{"compound": "β-Si3N4", "space_group": "P63/m", "system": "(0001) surface, 5.9 Å film", "method": "PBE0@PBE", "calculated electronic band gap [eV]": 4.38, "expt.": "bulk Si3N4 (amorphous): band gap 5.0 eV (approximate value)"}
{"compound": "(0 1 0)-oriented ordered In0.8Al0.2P0.6Sb0.4 surface", "space_group": "R3m", "system": "4.3 Å film", "method": "DFT (PBE)", "calculated electronic band gap [eV]": 1.69}
{"compound": "sinoite (disilicon dinitride oxide)", "method": "HSE06@PBE", "calculated electronic band gap [eV]": 6.58}
{"compound": "GaAl4P5", "space_group": "I-4", "system": "(100) surface, 17.4 Å film", "method": "HSE06@PBE", "calculated electronic band gap [eV]": 1.56}
{"compound": "α-CdSO4", "space_group": "Pmn21", "system": "(100) surface, 16.4 Å film", "method": "HSE06@PBE", "calculated electronic band gap [eV]": 4.63}
{"compound": "ordered InTe0.5Se0.5", "space_group": "R3m", "system": "nanosheet, 3 layers", "method": "r2SCAN+D3(BJ)", "calculated electronic band gap [eV]": 0.88}
{"compound": "K4PbO4", "space_group": "P-1", "method": "WC", "calculated electronic band gap [eV]": 1.83}
{"compound": "(0 1 0)-oriented ordered AlAs0.25Sb0.75 surface", "space_group": "Cm", "system": "4.3 Å film", "method": "DFT-LDA", "calculated electronic band gap [eV]": 1.51}
{"compound": "NbWS4", "space_group": "Pm", "system": "sheet, 2 layers", "method": "LDA+SOC", "calculated electronic band gap [eV]": 0.00}
{"compound": "hexagonal gallium telluride", "space_group": "P6_3/mmc", "system": "nanosheet, 4 layers", "method": "DFT-LDA", "calculated electronic band gap [eV]": 0.38, "expt.": "GaTe (P63/mmc): smallest direct gap 1.45 eV (film, optical transmission)"}
{"compound": "RhGe", "system": "(100) film, about 9 Å thick, with Si for the outermost Ge", "method": "WC", "calculated electronic band gap [eV]": 0.00}
{"compound": "ordered GaP0.6As0.4", "space_group": "I-4m2", "method": "PBE+D4", "calculated electronic band gap [eV]": 0.91, "expt.": "GaP0.6As0.4 (alloy, F-43m): band gap 2.1 eV (300 K)"}
{"compound": "(1 1 0)-oriented ZrGeTe4 surface", "space_group": "Cmc2_1", "system": "11.6 Å film", "method": "DFT (PBE)", "calculated electronic band gap [eV]": 0.46, "expt.": "bulk ZrGeTe4 (Cmc21): band gap 0.5 eV (photoresponse onset)"}
{"compound": "(0 1 0)-oriented Si2GeN4 surface", "space_group": "P2_1/m", "system": "4.4 Å film", "method": "PBE0@PBE", "calculated electronic band gap [eV]": 2.68}
{"compound": "(11-20)-oriented ordered Mg0.5Zn0.5O surface", "space_group": "P3m1", "system": "4.9 Å film", "method": "DFT (PBE)", "calculated electronic band gap [eV]": 2.30, "expt.": "Mg0.5Zn0.5O (alloy): band gap 4.5 eV (film)"}
{"compound": "(1 0 0)-oriented PbSnSe2 surface", "space_group": "P4/nmm", "system": "6.5 Å film", "method": "hybrid DFT (HSE06)", "calculated electronic band gap [eV]": 0.87}
{"compound": "lonsdaleite (C)", "space_group": "P63/mmc", "system": "(10-11) surface, 4.8 Å film, hydrogen-capped", "method": "DFT (r2SCAN)", "calculated electronic band gap [eV]": 3.52, "expt.": "bulk C (diamond, Fd-3m): band gap 5.4 eV (298 K)"}
{"compound": "Sr2HfPbO6", "space_group": "P4/mmm", "method": "DFT (PBEsol)", "calculated electronic band gap [eV]": 1.89}
{"compound": "(1 1 0)-oriented tetragonal silver indium selenide surface", "system": "8.6 Å film", "method": "DFT (r2SCAN)", "calculated electronic band gap [eV]": 1.44, "expt.": "bulk AgInSe2 (chalcopyrite, I-42d): band gap 1.24 eV (direct)"}
{"compound": "ordered Si0.5Ge0.5O2", "space_group": "P6_3", "method": "hybrid DFT (HSE06)", "calculated electronic band gap [eV]": 6.11}
{"compound": "(0 1 0)-oriented ordered Ta0.5Nb0.5 surface", "space_group": "Cmmm", "system": "18.6 Å film", "method": "DFT (PBE)", "calculated electronic band gap [eV]": 0.00}
{"compound": "(10-11)-oriented β-quartz-type beryllium fluoride surface", "system": "13.3 Å film", "method": "hybrid DFT (HSE06)", "calculated electronic band gap [eV]": 8.37}
{"compound": "hexagonal-diamond Ge", "space_group": "P63/mmc", "system": "(0001) surface, 6.7 Å film, hydrogen-capped", "method": "DFT (PBE)", "calculated electronic band gap [eV]": 0.42}
{"compound": "ordered AlP0.5As0.5", "space_group": "R3m", "method": "PBE0@PBE", "calculated electronic band gap [eV]": 2.70}